Crystal & Space group & Case & observed & Method & Remark & V/N [Å³ per atom] \\
\hline
hexagonal SrPdCu$_{4}$ & P$\bar{6}$m2 & +0.75% isotropic strain within the (0001) plane & - & PBEsol & - & 15.9 \\
YB & Cmcm & - & - & r²SCAN & - & 18.5 \\
beta′-TiNi$_{2}$Al & - & -0.8% isotropic strain within the (001) plane & - & LDA & - & 12.0 \\
Ni3Sn & Fm-3m & - & volume 13.37 Å³/atom (diffraction) & WC & - & 12.5 \\
In3Ga2As3Sb2 & Imm2 & -1.5% uniaxial strain along [010] & - & r²SCAN & - & 28.4 \\
Sc3CoAu2 & P4/mmm & - & - & LDA & - & 16.9 \\
rhombohedral H$_{6}$SeSBr$_{2}$ & R3m & -1% isotropic strain within the (0001) plane & - & HSE06+D3 & - & 16.5 \\
NiSeO4 & Cmcm & - & volume 11.58 Å³/atom (diffraction) & HSE06 & not the ground state & 11.9 \\
monoclinic ordered CaHf$_{0.5}$Zr$_{0.5}$Sb$_{2}$ & P2/m & - & - & PET-MAD-S 1.6 (machine-learned potential) & - & 27.9 \\
rhombohedral silver gallium telluride & R3m & - & AgGaTe2 (I-42d): volume 29.51 Å³/atom (diffraction) & r²SCAN & - & 31.3 \\
Cs3RuO4 & I4/mmm & - & - & PBEsol & - & 22.0 \\
cubic MoMnAs & P$\bar{4}$3m & ε_[110] = +1.5%, uniaxial & - & HSE06 & - & 15.0 \\